Simulation summary

PET-OMAD-S (machine-learned potential) predicts that Ti4AlGe in I422 has a bulk modulus B0 of 112 GPa.

SevenNet-l3i5 (machine-learned potential) gives SrIn2SnO6 in R3, no. 146 (remark: without LO-TO splitting) a highest Γ-point phonon frequency of 592 cm^-1.

hybrid DFT (HSE06) predicts that CrB-type VB in Cmcm, no. 63 has a density of states within about 0.2 eV of the Fermi energy of 0.223 states/eV per atom and a Fermi-surface average of vF of 4.820 10⁵ m/s.

PET-OMat-S (machine-learned potential) gives Ru2Ni in C2/c, no. 15 a mean atomic volume of 12.8 Å^3/atom.

HSE12s predicts that Cu2GeS2Te in Imm2, no. 44 (ε_[010] = -1%, uniaxial) has a calculated min. direct gap of 1.484 eV.

DFT (PBEsol) gives Ta8CoSi3 in P422, no. 89 a density of states within about 0.4 eV of the Fermi energy of 0.666 states/eV per atom.

DFT (PBEsol) predicts that CdAlGaSe2Te2 in C2, no. 5 has a hole effective mass (harmonic mean over directions) of 0.259 m₀, a VRH shear modulus G of 18.44 GPa, a Hill-averaged Young's modulus of 46.79 GPa, a Poisson's ratio (Voigt–Reuss–Hill average) of 0.269 and an aggregate compressional wave velocity VP of 3.355 km/s.

DFT (r2SCAN) gives Sr2GeO4 in P21/m, no. 11 (P = 6 GPa) a calculated band gap Eg of 4.76 eV.

rev-vdW-DF2 predicts that ordered Hf0.5Zr0.5S2 in P2/m, no. 10 (under biaxial strain of -0.8% in the (001) plane) has an E_strained − E_unstrained of 0.890 meV atom⁻¹ and a mean in-plane stress σ∥ (positive = tensile) of -0.764 GPa.

rSCAN predicts that NiAs-type NbS in P63/mmc has a density of states within about 0.4 eV of the Fermi energy of 0.606 states/eV per atom.

DFT (LDA) gives NiLi7 in Fm-3m, no. 225 a mean atomic volume of 15.0 Å^3/atom.

DFT (PBEsol) gives LaScO3 in P21/m, no. 11 a mean atomic volume of 15.6 Å^3/atom. In the lab, LaScO3 (Pnma) shows a volume of 13.31 Å³/atom (diffraction).